DFT results

In the lab, SrTa2O6 (phase not stated) shows a band gap of 4.4 eV (powder). At the r2SCAN meta-GGA level, trigonal SrTa2O6 (space group P-31m) shows a calculated band gap of 4.95 eV.
At the r2SCAN meta-GGA level, a neutral Ga vacancy defect (VGa) in cubic Y3Ga3Ti2O12 (space group Ia-3d) (gallium-rich environment) shows a defect formation energy of -0.95 eV.
According to r2SCAN meta-GGA, hexagonal Ti2AuN (space group P6_3/mmc) has a calculated band gap of 0.00 eV.
Measurements on UMn2Si2 (I4/mmm) find a volume of 15.75 Å³/atom (diffraction). At the r2SCAN meta-GGA level, tetragonal UMn2Si2 (space group I4/mmm) shows a volume of 16.6 Å³/atom.
According to r2SCAN meta-GGA, cubic NiAg27In4 (space group Pm-3m) has an energy of formation of 0.00 eV/atom.
According to r2SCAN meta-GGA, orthorhombic CaSc4O6(130) surface (space group Cmcm) has a work function of 2.53 eV.
At the r2SCAN meta-GGA level, hexagonal Ti2TaC2N (space group P6_3/mmc) shows an energy of formation of -1.24 eV/atom.
At the r2SCAN+rVV10 level, monoclinic Ag2InGaTe2Se2 (space group C2) shows a density of 5.86 g/cm³, an energy above competing phases of 24 meV/atom and a cohesive energy of 3.20 eV/atom.
At the r2SCAN meta-GGA level, orthorhombic Ta18N29 (space group Amm2) shows a net moment of 0.00 μB/atom.
According to r2SCAN+DMFT at 600 K with a fixed double counting, tetragonal FeNi11Al4 (space group I4/mmm) (double counting: fixed, kelvin: 600) has a magnetic ions' share of the states at the poorer edge of the gap by DMFT, taken as 0 if there is no gap or a wide band sets it of 0.00 %.
At the r2SCAN meta-GGA level, rhombohedral ZrSnO3 (space group R-3) shows an energy of formation of -2.68 eV/atom.
According to r2SCAN+rVV10, cubic NaLa3GeTe3 (space group I4_132) has a density of 5.61 g/cm³, an energy above competing phases of 7 meV/atom and a cohesive energy of 4.75 eV/atom.
According to the study of doping limits (r2SCAN+rVV10, against HSE06's band edges), monoclinic Y2Ge3Te6 (space group C2/m) has a p-type doping limit above the valence-band top of 0.47 eV, a n-type doping limit below the conduction-band bottom of 1.40 eV and a lower doping limit of 0.47 eV.
According to r2SCAN+rVV10, rhombohedral Cd3B2S6 (space group R-3) has a volume of 22.1 Å³/atom.
According to r2SCAN+rVV10, tetragonal MgGeSb2 (space group I-42d) has an energy of formation of -0.11 eV/atom.
At the r2SCAN meta-GGA level, rhombohedral Li2Sn2Te3 (space group R-3m) shows an energy of formation of -0.62 eV/atom.